Calculated properties

| compound | space group | case | functional | remark | result | expt. |
|---|---|---|---|---|---|---|
| PbSnPoTe | R3m, no. 160 | - | r2SCAN+rVV10 | - | density 8.04 g/cm³; energy above competing phases 13 meV/atom; cohesive energy 3.18 eV/atom | - |
| TaAu | P4/nmm | - | DFT-r2SCAN | - | calculated band gap 0.00 eV | - |
| BePO2N | P21, no. 4 | - | DFT-r2SCAN | - | volume 10.1 Å³ per atom | - |
| LuY(BO3)2 | R-3, no. 148 | wavelength: 589 | HSE06 with independent particles | - | absorption coefficient at 589 nm on HSE06's bands 0 per μm; electronic permittivity by independent particles on HSE06's bands 3.01; Abbe number on HSE06's bands 67.6 | - |
| TaReNiB2 | Imm2, no. 44 | - | DFT-PBEsol | - | bulk modulus 328 GPa | - |
| 1T-nickel ditelluride | - | - | r2SCAN+rVV10 | - | calculated band gap 0.00 eV | band gap 0 eV (a metal, no gap) |
| Ni3PdIn4 | P-6m2, no. 187 | - | r2SCAN+rVV10 | - | magnetic moment 0.00 μB per atom | - |
| NiAlSi | F-43m, no. 216 | (100) slab, NM calculation | DFT-r2SCAN | - | work function 4.16 eV | - |
| CaP | P-62m | - | DFT-r2SCAN | - | shear modulus 36 GPa; Young's modulus 90 GPa | - |
| AgBeAlO3 | P3m1, no. 156 | - | DFT-r2SCAN | - | magnetic moment 0.00 μB per atom | - |
| Cd4Mn8Se3S9 | P-4m2, no. 115 | - | DFT-r2SCAN | - | largest atomic moment 4.17 μB; magnetisation 0.00 T; lead of parallel spins over the best other order -163 meV per magnetic atom | - |
| CsAu3 | R-3m | - | r2SCAN+rVV10 | - | volume 30.3 Å³ per atom | - |
| ScZrTi | P-6m2, no. 187 | - | r2SCAN+rVV10 | - | shear modulus 54 GPa; Young's modulus 130 GPa | - |
| LaAlTeO6 | P312, no. 149 | temperature: 300 | Boltzmann equation in PET-MAD, on a structure that the potential relaxed and DFT didn't | - | share of the lattice thermal conductivity that is tunnelling between modes at 300 K by the Boltzmann equation in a learned potential 2.40 %; share of the heat-carrying phonons' scattering that is by four-phonon collisions at 300 K by the Boltzmann equation in a learned potential 4.2 %; free path beyond which half of the heat is carried at 300 K by the Boltzmann equation in a learned potential 31.1 nm; lattice thermal conductivity along a at 300 K by the Boltzmann equation in a learned potential 8.62 W/(m K); lattice thermal conductivity along b at 300 K by the Boltzmann equation in a learned potential 8.62 W/(m K); lattice thermal conductivity along c at 300 K by the Boltzmann equation in a learned potential 7.96 W/(m K) | - |
| KNa3Ta4Si8O28 | P1, no. 1 | (100) slab | DFT-r2SCAN | perhaps lowered by a distortion | surface energy 0.96 J/m² | - |
| TiNbMn2Co4 | P4/mmm | - | DFT-r2SCAN | - | shear modulus 93 GPa; Young's modulus 238 GPa | - |